DFT results

LuScSi in I4/mmm was studied in PBEsol, where its lattice parameter along the a axis equals 4.107 Å, its lattice parameter c equals 14.97 Å, its density equals 6.523 g/cm^3 and its nearest-neighbor distance averaged over all atoms equals 2.850 Å. Cs2CuIrCl6 in Fm-3m, No. 225 was studied in PBEsol (remark: doubtful: the gap is so narrow that the bands may be inverted), where its average electron effective mass equals 0.37 m_e. RbAlP in C2/m was studied in TASK, where its average electron effective mass equals 0.61 m_e. Sr2Ta2O7 (strontium pyrotantalate) in Cmc21, No. 36 was studied in LDA, where its calculated min. direct gap equals 2.819 eV. In the lab, Sr2Ta2O7 (Cmcm) shows a band gap of 4.6 eV. BeTiIrGa in F-43m was studied in SCAN, where its directionally averaged hole effective mass (harmonic mean) equals 0.501 m_e. Within r2SCAN, HfZr2NbS8 in I4/mmm, No. 139 is found to have an E_form of -1.26 eV atom⁻¹. SrNi2O3 in Cmmm, No. 65 was studied in r2SCAN, where its V/N equals 12.8 A^3/atom. Within rVV10, C9H8BrNO2 in P-1, No. 2 (remark: doubtful) is found to have an average electron effective mass of 4.03 m_e. Within HSE06, cubic antiperovskite Ca3SnO is found to have a calculated min. direct gap of 0.450 eV. Within r2SCAN, Mg6ZnAl in Amm2, No. 38 is found to have a V/N of 20.1 A^3/atom. Mg2LuAu2Ga2 in R-3m, No. 166 was studied in EV93, where its DOS near EF (about ±0.2 eV) equals 0.432 states/eV per atom. Within LDA, Au8Al in C2/m, No. 12 (remark: doubtful: it includes the strain energy of another functional's geometry) is found to have an E_form of -0.10 eV atom⁻¹. beta-mercuric sulfide was studied in PET-OMAD-S (machine-learned potential), where its V/N equals 25.3 A^3/atom. As measured, HgS (F-43m) has a volume of 25.05 Å³/atom (diffraction). ordered Cd0.5Hg0.5Te0.75S0.25 in P1, No. 1 (-3% uniaxial deformation along [001]) was studied in r²SCAN+D3(BJ), where its calculated band gap equals 0.26 eV. Within PET-OMat-S (machine-learned potential), Co2AsO6 in P-31m, No. 162 is found to have a K0 of 207 GPa. Within HSE06+D3(BJ), Ga5Al3Te3Se5 in P3m1 (+2.4% shear strain between [11-20] and [1-100]) is found to have a calculated min. direct gap of 1.232 eV. Na2BePbP2 in P3m1 (-3% biaxial strain in the (0001) plane, other dimensions held) was studied in LDA, where its E(ε) − E(0) equals 18.64 meV per atom and its average in-plane normal stress (+ tensile, − compressive) equals -5.007 GPa. B2 lead(II) telluride (under an applied pressure of 3 GPa) was studied in BEEF-vdW, where its V/N equals 30.8 A^3/atom. In the lab, PbTe (Fm-3m) at ambient pressure shows a volume of 33.73 Å³/atom (diffraction). Within r2SCAN, ordered Hf0.5Ti0.5Si2C3 in Cm, No. 8 is found to have an E_form of -0.23 eV atom⁻¹. Mn3Ga in P63/mmc (at 6 GPa) was studied in PBEsol+DMFT (remark: not the ground state), where its maximum PM-phase persistent d-shell moment equals 1.331 μ_B, its max. instantaneous d moment equals 2.333 μ_B and its effective mass enhancement equals 2.986. Within G0W0+BSE, AgC6F5 in Cmcm (+3.38% shear strain between [001] and [100]) (remark: doubtful: the k-points may have missed a band edge, or a crossing of bands) is found to have an exciton binding energy (lowest direct state) of 1.351 eV. SrCaInN in Cmcm, No. 63 was studied in SevenNet-l3i5 (machine-learned potential), where its Hill-averaged shear modulus GH equals 21.35 GPa, its polycrystalline Young's modulus (Hill) equals 53.94 GPa, its ν_VRH equals 0.264, its longitudinal acoustic velocity (polycrystalline average) equals 3.888 km s⁻¹, its transverse acoustic velocity vT in polycrystalline form equals 2.204 km s⁻¹ and its θD from the mean sound velocity equals 252.1 K. YAlO2S in P4mm, No. 99 was studied in SevenNet-l3i5 (machine-learned potential), where its elastic stiffness c44 equals 47.37 GPa, its ν_VRH equals 0.259, its longitudinal acoustic velocity (polycrystalline average) equals 7.043 km s⁻¹, its transverse acoustic velocity vT in polycrystalline form equals 4.020 km s⁻¹ and its θD from the mean sound velocity equals 542.5 K. InAlNSb in P3m1, No. 156 was studied in BEEF-vdW, where its DOS near EF (about ±0.2 eV) equals 0.213 states/eV per atom. Within PBEsol, ordered Ga0.6Al0.4P0.8Sb0.2 in Cm, No. 8 is found to have a V/N of 21.7 A^3/atom. Within WC, TiIrCoCu in F-43m (on the lattice of TiIrCoAl) is found to have a magnetic moment of 0.15 Bohr magnetons per atom. Within r2SCAN, ordered Zr0.5Ti0.5Se2 in C2/m, No. 12 is found to have a mean bond length between the Se site and its 3 nearest neighbours of 2.617 Å. Hf2Ti2MoIr3 in I-4m2 was studied in LAK (remark: doubtful: the average over energy may be far from the value at the Fermi level itself, and can even change the other way), where its DOS near EF (about ±0.2 eV) equals 0.415 states/eV per atom. Within r2SCAN, LiFeSe2 in I41/amd is found to have a magnetic moment of 0.77 Bohr magnetons per atom. Pd4AuNiSn4 in Pm, No. 6 was studied in PBEsol (remark: doubtful), where its DOS near EF (about ±0.2 eV) equals 0.434 states/eV per atom. Within PET-OMAD-S (machine-learned potential), W2Zr3C5 in R-3m, No. 166 is found to have a V/N of 11.6 A^3/atom. Within r2SCAN, BeNa2SiTeSe3 in P1, No. 1 (remark: doubtful: it includes the strain energy of another functional's geometry) is found to have an E_form of -0.87 eV atom⁻¹.